crystal	symmetry	case	method	result	observed
La3AgSnS7	#173	-	r²SCAN	crystallographic density D$_x$ 5.00 g/cm³; decomposition energy (negative if stable) -17 meV atom⁻¹; cohesive energy E$_c$ 4.97 eV atom⁻¹	density 5.158 g/cm³ (hexagonal, calculated from lattice parameters)
BaTeCl$_6$	No. 148	-	r2SCAN+rVV10	V/N 30.5 Å³ per atom	-
Sr$_3$Ti$_4$P$_2$O$_6$	No. 127	-	r²SCAN	ΔH$_f$ -2.71 eV atom⁻¹	-
strontium gallium tantalate	No. 87	-	r2SCAN, of the electrons alone, at long wavelengths	index of refraction (n) 2.040; linear birefringence 0.009	-
ErScO$_3$	No. 62	-	r²SCAN	ε(0) 27.9	-
In$_3$Te$_4$Cl	No. 8	-	r2SCAN+rVV10, averaged at 300 K	average hole effective mass 0.80 m0	-
ordered CrSI$_{0.5}$Br$_{0.5}$	No. 25	-	r2SCANh	r2SCANh band gap 1.50 eV; ΔE$_g$ (smallest vertical gap minus band gap, r²SCANh) 0.07 eV	-
SbSeI	Pnma	-	r2SCAN+rVV10	ε(0) 62.3	-
LiAgTe	P4/nmm	-	PBEsol, at 300 K with vibrations	atomic volume at room temperature with phonon contributions (PBEsol) 21.78 Å³ per atom	-
CsTlWO$_4$	No. 2	-	r2SCAN, of the electrons alone, at long wavelengths	index of refraction (n) 1.843; linear birefringence 0.089	-
Si10N13	P-6	-	r2SCAN+rVV10	ΔH$_f$ -1.23 eV atom⁻¹	-
cupric sulfide	No. 216	-	r²SCAN	transparency bandwidth above the lowest plasmon energy 0.08 eV; hyperbolic window width ΔE 0.00 eV; C*$_{ab}$ 63; CIELAB lightness 90; CIELAB a* -5; CIELAB b* 63	-
Hg4As2BrCl	Pmma, orthorhombic	-	r2SCAN+D4, averaged at 300 K	average hole effective mass 0.44 m0	-
β-lithium gallium oxide	-	-	evGW0 from r2SCAN	E$_g$^dir (evGW₀) 6.54 eV	band gap 5.6 eV (powder, optical band gap)
aluminium oxyiodide	No. 59	-	rev-vdW-DF2	V/N 19.3 Å³ per atom	-
tungsten oxytribromide	No. 2	start: r²SCAN	GW (G0W0 from r2SCAN)	calculated E$_g$ 1.27 eV	-
Ti$_3$O	No. 163	-	r2SCAN+rVV10	crystallographic density D$_x$ 4.94 g/cm³; cohesive energy E$_c$ 5.96 eV atom⁻¹; D(E$_F$) 0.52 per eV per atom	-
silicon diphosphide	No. 58	-	LDA	attenuation length at a wavelength of 30.4 nm from time-dependent DFT 236.0 nm; attenuation length at a wavelength of 58.4 nm from time-dependent DFT 27.5 nm; reflectance at a wavelength of 30.4 nm from time-dependent density functional theory 0.35 %; reflectance at a wavelength of 58.4 nm from time-dependent density functional theory 18.7 %; attenuation length at λ = 30.4 nm normalized to its value at λ = 58.4 nm 8.6	-
RbGa3Ge3Te2	Amm2	-	r²SCAN	magnetization M 0.00 Bohr magnetons per atom	-
NaMg$_2$AgP	No. 129	-	r2SCAN+rVV10	calculated E$_g$ 0.00 eV	-
CsTlTe	No. 160	-	r2SCAN+rVV10	ΔH$_f$ -0.78 eV atom⁻¹	-
BaNH	I4mm	-	PBEsol	crystallographic density D$_x$ 5.02 g/cm³	-
PoS$_2$	No. 166	-	HSE06	calculated smallest direct band-gap energy E$_g$,dir 1.34 eV	-
KTbCr$_2$O$_8$	No. 19	-	r²SCAN	ε(0) 10.1	-
CsLiBaPbO$_4$	No. 36	-	r²SCAN	magnetization M 0.00 Bohr magnetons per atom	-
Li$_2$Be$_3$Ge	No. 166	-	r²SCAN	calculated E$_g$ 0.00 eV	-
Na$_2$(NO$_2$)(NO$_3$)	No. 5	-	r²SCAN	magnetization M 0.00 Bohr magnetons per atom	-
TlCuThSe$_3$	No. 63	-	r2SCAN+rVV10	V/N 26.9 Å³ per atom	volume 26.79 Å³/atom (100 K, diffraction)
Lu$_2$Se$_2$ClF	No. 63	-	r2SCAN with spin-orbit coupling	valence-band-edge spin splitting calculated with r²SCAN 0.000 meV; r2SCAN Rashba coefficient α$_R$ at the valence band maximum 0.00 eV Å; conduction-band-edge spin splitting calculated with r²SCAN 0.000 meV; CBM Rashba splitting parameter calculated with r²SCAN 0.00 eV Å; valley splitting energy at the top of the valence band with the r2SCAN meta-GGA 0.000 meV	-
K$_3$SbO$_3$	No. 198	-	r²SCAN	V/N 20.9 Å³ per atom	volume 20.81 Å³/atom (293 K, diffraction)
CsSeCN	P4/nmm	-	r2SCAN+rVV10	ΔH$_f$ -0.44 eV atom⁻¹	-
NbO2F	Cmmm	-	r²SCAN	V/N 16.8 Å³ per atom	-